crystal  space group  case  observed  theory  remark  highest phonon wavenumber at q = 0 (without LO–TO splitting) [cm-1]
ZnSnAs2  R3m  -  -  PET-MAD-S 1.6 (machine-learned potential)  without LO-TO splitting  238
Lu4SnC2Sb  P-6m2  -  -  PBEsol  without LO-TO splitting  514
bronze-phase titanium dioxide  -  +0.5% [001] uniaxial strain  TiO2 (C2/m): highest zone-centre phonon 857 cm⁻¹ (nanostructure, Raman spectroscopy)  r2SCAN  without LO-TO splitting  847
SrSi2-type barium disilicide  -  -  BaSi2 (orthorhombic, Pnma): highest zone-centre phonon 486 cm⁻¹ (film, Raman microscopy)  PBEsol+D3  without LO-TO splitting  378
CdB2ZrS3O3  P1  -  -  PBEsol  without LO-TO splitting  1271
B2 O6 Pb1 Si1  R-3  cell parameters taken from PbB2GeO6  -  r2SCAN  without LO-TO splitting  1200
Cd5 S2 Sn1 Te4  Cm  cell parameters taken from SnGe5S2Te4  -  r2SCAN  without LO-TO splitting  222
Ca2CdIBr5  Cm  +1.2% uniaxial strain along [010]  -  r2SCAN+D3(BJ)  without LO-TO splitting  235
ordered Co2Ga0.5Al0.5Sn  Pmmm  -  -  PBEsol  without LO-TO splitting  296
In1 Pt1 Zr1  F-43m  -  -  r2SCAN  without LO-TO splitting  174
C1 Ge3 Hf1 Si3  R3m  -  -  PBEsol  without LO-TO splitting  682
Cu1 Li1 S4 Sc2  I-42m  -  -  HSE06  without LO-TO splitting  348
Mg4CdZnSe6  P2/m  -  -  PBEsol  without LO-TO splitting  317
Co1 Fe3 Pt2  P4/mmm  -  -  MACE-MPA-0 (machine-learned potential)  without LO-TO splitting  244
Ni1 Ti2 V3  R-3m  -  -  HSE06  without LO-TO splitting  365
Cd1 Cl1 I1 O2 Pb1 Sr1  Cm  -  -  HSE06  without LO-TO splitting  510